[r2SCAN meta-GGA] InNi2CoSb (P-6m2, hexagonal): average volume per atom = 15.3 Å3/atom
[GGA-PBEsol] Cu4Ti3 (I4/mmm, tetragonal): average volume per atom = 13.4 Å3/atom; vs experimental value: volume 13.86 Å³/atom (diffraction)
[mBEEF] AlMg3Pd4 (Im-3m, cubic): average volume per atom = 15.0 Å3/atom
[GGA-PBEsol] B5Al3PSb7 (Pmm2, orthorhombic), -1.6% uniaxial strain parallel to [100]: average volume per atom = 20.7 Å3/atom